Computed values

When CaCu2Sn2 (C2/m) ([001] axis strained by -1.5%, remaining dimensions unchanged) is calculated with r2SCAN meta-GGA, the electronic density of states near the Fermi level (within about 0.2 eV) is 0.357 states/eV per atom, the strain energy is 1.969 meV per atom and the longitudinal stress in uniaxial tension (+) or compression (−) is -2.064 GPa.

We ran TASK on Ti2AlSb3 (P-4m2) and found that its electronic density of states near the Fermi level (within about 0.2 eV) is 0.416 states/eV per atom.

When WV2S2Se4 (Cm) is calculated with r²SCAN+D3(BJ), the electronic density of states near the Fermi level (within about 0.2 eV) is 0.206 states/eV per atom, the spin polarization near the Fermi level is -3.23 % and the max. atomic spin moment m_s is 1.115 Bohr magnetons.

When Nb4AlSiN2 (P-6m2) is calculated with DFT-LDA, the electronic density of states near the Fermi level (within about 0.2 eV) is 0.396 states/eV per atom.

When BaPdP (P6_3/mmc) is calculated with WC, the electronic density of states near the Fermi level (within about 0.2 eV) is 0.658 states/eV per atom, the modulus of rigidity (Hill average) is 31.33 GPa, the Young's modulus E in the Hill approximation is 82.96 GPa, the elastic stiffness coefficient c11 is 135.8 GPa, the elastic stiffness coefficient c12 is 82.87 GPa and the elastic stiffness coefficient c13 is 43.21 GPa.

When TiAl5 (C2/m) (fixed NiAl5 cell) is calculated with mBEEF, the electronic density of states near the Fermi level (within about 0.2 eV) is 0.608 states/eV per atom.

We ran SOGGA11 on In2Sn (C2/m) (remark: doubtful) and found that its electronic density of states near the Fermi level (within about 0.2 eV) is 0.481 states/eV per atom.

When TiNiPtAl (F-43m) is calculated with r2SCAN meta-GGA, the electronic density of states near the Fermi level (within about 0.2 eV) is 0.785 states/eV per atom and the Fermi velocity averaged over the Fermi surface is 3.178 10⁵ m/s.

We ran AM05 on Nb2Ti2CN3 (P2/m) and found that its electronic density of states near the Fermi level (within about 0.2 eV) is 0.467 states/eV per atom.

When Nb2WB6 (R-3m) is calculated with r2SCAN meta-GGA, the electronic density of states near the Fermi level (within about 0.2 eV) is 0.395 states/eV per atom.

We ran DFT (PBEsol) on TaTi3C2 (Pm) and found that its electronic density of states near the Fermi level (within about 0.2 eV) is 0.685 states/eV per atom, its modulus of rigidity (Hill average) is 55.74 GPa, its Young's modulus E in the Hill approximation is 151.0 GPa, its Drude ħω_p (rms average over x, y and z) is 4.059 eV, its ρ_0λ averaged over transport directions is 11.02 10⁻¹⁶ Ω m² and its VRH Poisson's ratio is 0.354.

We ran DFT-LDA on BaNiCu2 (R-3m) and found that its electronic density of states near the Fermi level (within about 0.2 eV) is 0.566 states/eV per atom and its Fermi velocity averaged over the Fermi surface is 4.494 10⁵ m/s.

When Ti6InBi (Pm-3) is calculated with DFT-LDA, the electronic density of states near the Fermi level (within about 0.2 eV) is 1.582 states/eV per atom.

When CdCu (P-6m2) is calculated with HSE06 hybrid DFT, the electronic density of states near the Fermi level (within about 0.2 eV) is 0.261 states/eV per atom and the Fermi velocity averaged over the Fermi surface is 14.14 10⁵ m/s.

When bcc niobium metal (-1% (001) biaxial strain) is calculated with DFT (PBEsol), the electronic density of states near the Fermi level (within about 0.2 eV) is 1.494 states/eV per atom, the Fermi velocity averaged over the Fermi surface is 5.707 10⁵ m/s, the Drude ħω_p (rms average over x, y and z) is 9.507 eV, the basal-plane Drude plasma energy ħω_p is 9.557 eV, the unscreened plasma frequency along c is 9.405 eV and the ρ_0λ averaged over transport directions is 3.797 10⁻¹⁶ Ω m². As measured, unstrained Nb (Im-3m) has a plasma energy of 7.91 eV (from infrared Drude fit, optical), a plasma energy of 7.21 eV (from infrared Drude fit, optical) and a product of resistivity and mean free path of 3.72 10⁻¹⁶ Ω m² (the material constant of Mayadas et al.).

We ran r²SCAN+rVV10 on YZrNi4Ga2 (P-6m2) and found that its electronic density of states near the Fermi level (within about 0.2 eV) is 0.643 states/eV per atom.